Simulation summary

Compound & Space group & Case & Theory & Remark & Result & observed \\
\hline
tetragonal YScGa & P4/nmm, no. 129 & (1 0 0) slab, 6.4 Å film & r2SCAN+D3(BJ)+SOC & doubtful: it includes the strain energy of another functional's geometry & surface formation energy 1.44 J/m^2 & - \\
monoclinic ordered In$_{0.5}$Al$_{0.5}$P$_{0.5}$Sb$_{0.5}$ & Cc, no. 9 & (0 1 0) slab, 17.0 Å film & HISS+SOC & - & electron affinity χ 3.86 eV & - \\
Ag5Al3 & R3m & (11-20) surface, 4.4 Å film & DFT-r2SCAN & doubtful: the cells may differ in a second way, such as a distortion that only some of them made, so their differences needn't come from the stated change & average nearest-neighbor distance ⟨d$_{NN}$⟩ 2.629 Å; vertical distance between the film's topmost and bottommost nuclei 2.875 Å; minimum atomic pair distance r$_{min}$ 2.587 Å & - \\
ZrW2O8 & P-3m1 & - & r2SCAN+D3(BJ) & - & theoretical E$_{g}$^dir 4.077 eV & ZrW2O8 (P213): band gap 4.0 eV \\